r2SCAN gives Ga<sub>3</sub>VO<sub>7</sub> (space group #160) an atomic volume of 12 Å^3/atom.

r2SCAN predicts that V<sub>6</sub>Mo<sub>5</sub>Ir (space group #71) has an atomic volume of 14 Å^3/atom.

r2SCAN+rVV10 predicts that Ba<sub>3</sub>CaP<sub>2</sub>Cl<sub>2</sub> (space group #8) has an atomic volume of 32 Å^3/atom.

Measurements on TbTiSi (P4/nmm) find a volume of 20.44 Å³/atom (diffraction). r2SCAN gives TbTiSi (space group P4/nmm) an atomic volume of 21 Å^3/atom.

r2SCAN gives KSrP (space group #62) an atomic volume of 32 Å^3/atom.

r2SCAN predicts that Mn<sub>13</sub>Ge<sub>2</sub> (space group #2) has an atomic volume of 15 Å^3/atom.

r2SCAN gives Ti3Pd2 (space group P4/mmm) an atomic volume of 16 Å^3/atom.

r2SCAN gives TiFePt<sub>2</sub> (space group #123) an atomic volume of 14 Å^3/atom.

r2SCAN predicts that ScZr<sub>2</sub>N<sub>3</sub> (space group #12) has an atomic volume of 12 Å^3/atom.

Experiment gives CuS2 (P21) a volume of 15.50 Å³/atom (293 K, diffraction). r2SCAN+rVV10 predicts that CuS<sub>2</sub> (space group #58) has an atomic volume of 16 Å^3/atom.

As measured, Mg3SiO4F2 (Pnma) has a volume of 10.38 Å³/atom (296 K, diffraction). r2SCAN gives Mg<sub>3</sub>SiO<sub>4</sub>F<sub>2</sub> norbergite an atomic volume of 11 Å^3/atom.

HSE06 predicts that BaGa<sub>2</sub>SiS<sub>6</sub> (space group #1) (spin polarization neglected) has an atomic volume of 23 Å^3/atom.

r2SCAN+rVV10 gives CdInAsS (space group #160) an atomic volume of 27 Å^3/atom.

Experiment gives RbSr2Nb3O10 (P4/mmm) a volume of 14.48 Å³/atom (diffraction). HSE06 predicts that Dion–Jacobson perovskite RbSr<sub>2</sub>Nb<sub>3</sub>O<sub>10</sub> has an atomic volume of 15 Å^3/atom.

In experiments on K2Te2 (P63/mmc), the volume is 42.70 Å³/atom (diffraction). HSE06 predicts that K<sub>2</sub>Te<sub>2</sub> (space group #194) has an atomic volume of 43 Å^3/atom.

Measurements on HfSb2 (Pnnm) find a volume of 24.00 Å³/atom (diffraction). r2SCAN+rVV10 predicts that HfSb<sub>2</sub> (space group #71) (spin polarization neglected) has an atomic volume of 25 Å^3/atom.

r2SCAN predicts that LiCuGe (space group #187) has an atomic volume of 14 Å^3/atom.

r2SCAN predicts that V<sub>8</sub>Al<sub>3</sub> (space group #12) has an atomic volume of 14 Å^3/atom.

r2SCAN predicts that Ti<sub>15</sub>VO<sub>24</sub> (space group #1) has an atomic volume of 10 Å^3/atom.

BEEF-vdW gives Fe<sub>2</sub>Al<sub>3</sub>Si (space group #227) an atomic volume of 13 Å^3/atom.

r2SCAN predicts that Mn<sub>4</sub>Al<sub>5</sub> (space group #164) (spin polarization neglected) has an atomic volume of 12 Å^3/atom.

r2SCAN predicts that Ti<sub>2</sub>NbB<sub>4</sub> (space group #44) has an atomic volume of 10 Å^3/atom.

As measured, LiMoP2O7 (P21) has a volume of 12.40 Å³/atom (diffraction). r2SCAN+U gives LiMoP<sub>2</sub>O<sub>7</sub> (space group #4) an atomic volume of 13 Å^3/atom.

When NaNbO2 (P63/mmc) is measured, the volume is 11.01 Å³/atom (diffraction). r2SCAN gives NaNbO2 (space group P63/mmc) an atomic volume of 11 Å^3/atom.

r2SCAN gives Li<sub>2</sub>Mg<sub>3</sub>Cl<sub>8</sub> (space group #166) an atomic volume of 22 Å^3/atom.

r2SCAN+rVV10 predicts that K<sub>2</sub>ZnTe<sub>2</sub> (space group #115) has an atomic volume of 33 Å^3/atom.

Experiment gives Zr3GeO8 (I-42m) a volume of 10.91 Å³/atom (diffraction). r2SCAN predicts that Zr<sub>3</sub>GeO<sub>8</sub> (space group #121) has an atomic volume of 11 Å^3/atom.

As measured, CuO (C2/c) has a volume of 10.13 Å³/atom (diffraction). r2SCAN+U predicts that tenorite (CuO) has an atomic volume of 11 Å^3/atom.

As measured, Sr2(NO3)(OH)3 (P-62m) has a volume of 11.20 Å³/atom (293 K, diffraction). r2SCAN+rVV10 predicts that Sr<sub>2</sub>(NO<sub>3</sub>)(OH)<sub>3</sub> (space group #189) has an atomic volume of 11 Å^3/atom.

r2SCAN gives Sc<sub>3</sub>TiO<sub>6</sub> (space group #206) an atomic volume of 12 Å^3/atom.

In the lab, SrMnO3 (P63/mmc) shows a volume of 11.64 Å³/atom (diffraction). r2SCAN predicts that SrMnO3 (space group Pm-3m) has an atomic volume of 11 Å^3/atom.

Measurements on ZnSnAs2 (I-42d) find a volume of 25.04 Å³/atom (diffraction). r2SCAN gives chalcopyrite ZnSnAs<sub>2</sub> an atomic volume of 25 Å^3/atom.